First-principles data

When cubic NiO2 in Fm-3m is calculated with DFT-r2SCAN, the near-Fermi-level density of states (DOS, window half-width ≈ 0.2 eV) is 0.736 states/eV per atom and the ⟨vF⟩ is 2.752 10⁵ m/s. When rhombohedral Pd6S in R-3m is calculated with DFT-PBEsol, the wavenumber of the lowest-lying optical phonon at the Brillouin zone centre (negative if imaginary) is -135.1 1/cm, the reflectivity at 589 nm is 62.39 %, the refractive index at a wavelength of 589 nm is 2.724, the extinction coefficient κ (λ = 589 nm) is 3.886, the refractive index at a wavelength of 193 nm is 1.290 and the extinction coefficient κ (λ = 193 nm) is 1.776. When Ba2IrScO6 in P4/mmm (P4/mmm order with 67% unlike pairs) is calculated with MACE-MPA-0 (machine-learned potential), the relative energy vs. Fm-3m ordering is 43.68 meV/atom. When CaCu2O3 in Pmmn (+3% uniaxial strain along [100]) is calculated with PET-OMAD-S (machine-learned potential), the ΔE vs. the undeformed cell is 4.632 meV/atom and the applied uniaxial stress (σ > 0 for tension) is 4.058 GPa. When Ni3Mn3Ga2 in Pmmm is calculated with DFT-PBEsol (remark: not the ground state), the enthalpy of formation is -0.15 eV atom⁻¹. We ran GLLB-SC on monoclinic Pb3Be3S2Se4 in Cm (+0.75% [010] uniaxial strain) and found that its calculated VBM–CBM gap is 2.11 eV. When rhombohedral TiPt2S6 in R-3 (at a pressure of 6 GPa) is calculated with HSE06+D3, the calculated smallest valence-to-conduction band gap at the same k-point is 1.188 eV and the harmonic average of the effective mass of holes over crystal directions is 0.422 m₀. We ran DFT-r2SCAN on cubic Ru11Si5 in Pm-3m (remark: doubtful: the cell is unstable against strain in DFT) and found that its Hill shear modulus is 67.13 GPa, its isotropic Young's modulus in the Voigt–Reuss–Hill (VRH) scheme is 186.2 GPa, its second-order elastic constant C11 is 312.0 GPa, its second-order elastic constant C12 is 257.0 GPa, its second-order elastic constant C44 is 120.1 GPa and its isotropic Poisson ratio (VRH) is 0.387. We ran DFT-r2SCAN on cubic TaIrCo4 in F-43m (remark: doubtful) and found that its volume is 12.3 Å³ per atom. We ran optPBE-vdW on MoTi3NiSi7 in Pmm2 and found that its enthalpy of formation is -0.10 eV atom⁻¹. We ran DFT (LDA) on cubic Mn3Pt in Pm-3m (120° spin structure) and found that its near-Fermi-level density of states (DOS, window half-width ≈ 0.2 eV) is 0.557 states/eV per atom, its ⟨vF⟩ is 3.267 10⁵ m/s and its largest local spin magnetic moment μ_spin is 2.266 μ_B. In experiments on Mn3Pt (Pm-3m), the ordered moment is 3 μB (for Mn, give or take 0.3, at 77 K, by neutron diffraction, on a powder). When orthorhombic NbMoTi2O8 in C222 (-4.5% biaxial (001) strain at constant perpendicular cell length) is calculated with DFT-PBEsol (remark: doubtful), the ΔE vs. the undeformed cell is 50.83 meV/atom and the mean in-plane normal stress in the tension-positive convention is -14.67 GPa.